Simulation summary

Compound & Space group & Case & lab value & Method & Remark & Result \\
\hline
baddeleyite-type NNbO & No. 14 & - & NNbO (P21/c): optical gap 2.1 eV (at an unstated temperature, on a film) & LDA & - & calculated widest gap near the Fermi level 1.550 eV; calculated gap between filled and empty levels 1.550 eV \\
Au$_{2}$K$_{3}$O$_{2}$Rb$_{3}$ & No. 115 & neutral potassium vacancy defect (site 1 of 2), 30-atom simulation cell, with respect to the elemental phases & - & GGA-PBE & - & defect formation energy 1.39 eV \\
BiNaTe$_{2}$(11-20) & No. 160 & 7.9-Å-thick slab & - & GGA-PBEsol & - & surface energy 0.17 J/m2 \\
ZrTi4N5 & C2/m & - & - & r²SCAN & - & lattice constant a 10.12 Å; lattice constant b 3.049 Å; lattice constant c 7.479 Å \\
NbWTe4 & P-6m2 & I substituting for Te (next to 3 W), 1 in 16 & - & rev-vdW-DF2 & - & lattice constant a 3.602 Å; lattice constant c 13.82 Å; mean distance from the doped site to its 3 nearest neighbours 2.773 Å; change in volume per atom -0.422 % \\
Si$_{4}$TaW(010) & No. 65 & 15.9-Å-thick slab & - & GGA-PBEsol & - & work function 4.28 eV \\
CdNaSb(010) & No. 62 & 4.7-Å-thick slab & - & r²SCAN & - & surface energy 0.45 J/m2 \\
WCuAl4 & Cmme & - & - & optB86b-vdW & - & density of states within about 0.4 eV of the Fermi level 0.455 states/eV per atom \\
Al$_{4}$MgO$_{8}$Zn & No. 216 & - & - & PBE+D3 & - & transverse speed of sound in a polycrystal 4.848 km/s; elastic Debye temperature 754.3 K \\
MoSi$_{4}$W(100) & No. 12 & 3.9-Å-thick slab & - & GGA-PBE & doubtful: it includes the strain energy of another functional's geometry & surface energy 2.34 J/m2 \\
Cd2HgZnS4 & P3m1 & - & - & MACE-MPA-0 (machine-learned potential) & - & shear modulus (Hill average) 16.70 GPa; Young's modulus (Hill average) 45.27 GPa; elastic constant C11 72.85 GPa; elastic constant C12 43.09 GPa; elastic constant C13 35.21 GPa; elastic constant C33 97.83 GPa \\
orthorhombic P$_{2}$Si & No. 55 & - & P2Si (Pa-3): volume 15.28 Å³/atom (diffraction) & r²SCAN+D3(BJ) & - & volume 20.3 Å³/atom \\
cerussite (CO$_{3}$Pb) & - & - & band gap 4.4 eV & GGA-PBEsol & - & calculated smallest direct gap 3.264 eV \\
Si5GeP6 & - & sheet & - & GGA-PBEsol & doubtful: it includes the strain energy of another functional's geometry & energy of formation -0.09 eV/atom \\
MoSeTe & No. 164 & freestanding sheet, 2 ML & - & HSE06@PBE & - & calculated band gap 1.04 eV \\
CdSSeSn & No. 160 & freestanding sheet, 1-layer & - & HSE06@PBE & doubtful & electron affinity 4.42 eV \\
C$_{2}$Cs$_{2}$Pt & No. 164 & - & volume 28.71 Å³/atom (diffraction) & PET-OMat-S (machine-learned potential) & - & volume 30.0 Å³/atom \\
theta-Al2O3 & C2/m & (100) surface, 22.9 Å film & bulk Al2O3 (θ, C2/m): band gap 7.4 eV & LDA & - & calculated band gap 4.34 eV \\
Hf$_{2}$S$_{4}$Se$_{2}$Zr & No. 12 & freestanding sheet, 1-layer & - & r²SCAN & - & ionization energy 6.31 eV \\
chalcopyrite CuGaSe$_{2}$(110) & - & 5.9-Å-thick slab & - & GGA-PBE & - & ionization energy 5.28 eV \\
Co & No. 225 & substitutional tin, substitution level 1/27 & - & r²SCAN & - & density of states within about 0.4 eV of the Fermi level 0.773 states/eV per atom; spin polarisation near the Fermi level -63.48 %; largest spin moment on one atom 1.935 μB \\
Cd3SSe2 & P-3m1 & Al substituting for Cd (next to 6 Se), 1 in 12 & - & SCAN & doubtful: it includes the strain energy of another functional's geometry & substitution energy -0.43 eV \\
TaSiAs & P4/nmm & neutral B interstitial, under +1% of biaxial strain in the (001) plane, 24-atom cell, from the pure elements & - & PET-OMAD-S (machine-learned potential) & - & defect formation energy 2.47 eV \\
GaP(110) & - & 15.6-Å-thick slab & bulk GaP (F-43m): smallest direct gap 2.77 eV (E0 transition) & HSE06@PBE & - & calculated smallest direct gap 2.465 eV \\
L10 CuNi(110) & - & 15.7-Å-thick slab & - & rev-vdW-DF2 & doubtful: it includes the strain energy of another functional's geometry & surface energy 2.17 J/m2 \\
Cd$_{5}$STe$_{4}$(11-20) & No. 160 & 6.8-Å-thick slab & - & PBE+D3 & doubtful: it includes the strain energy of another functional's geometry & surface energy 0.42 J/m2 \\
KH & Fm-3m & (001) surface, 5.6 Å film & - & revPBE & doubtful: it includes the strain energy of another functional's geometry & surface energy 0.08 J/m2 \\
AsGa$_{6}$P$_{5}$ & No. 156 & neutral arsenic-on-phosphorus antisite (site 2 of 5), 36-atom simulation cell & - & GGA-PBEsol & - & mean outward shift of the defect site's first shell of neighbours 0.064 Å; largest shift of a host atom 0.064 Å \\
Ta2N & P-31m & (10-10) surface, 18.2 Å film & - & r²SCAN & doubtful: it includes the strain energy of another functional's geometry & surface energy 3.03 J/m2 \\
GePtZr(110) & No. 216 & 6.5-Å-thick slab & - & GGA-PBEsol & - & mean distance to the nearest neighbour 2.582 Å; distance between the film's outermost nuclei 4.384 Å; shortest distance between two atoms 2.526 Å \\
Ir$_{3}$Mo(111) & No. 221 & 4.4-Å-thick slab & - & GGA-PBE & - & work function 5.31 eV \\
SSe$_{2}$Zn$_{3}$ & No. 156 & - & - & HSE06@PBE & - & calculated smallest direct gap 2.251 eV \\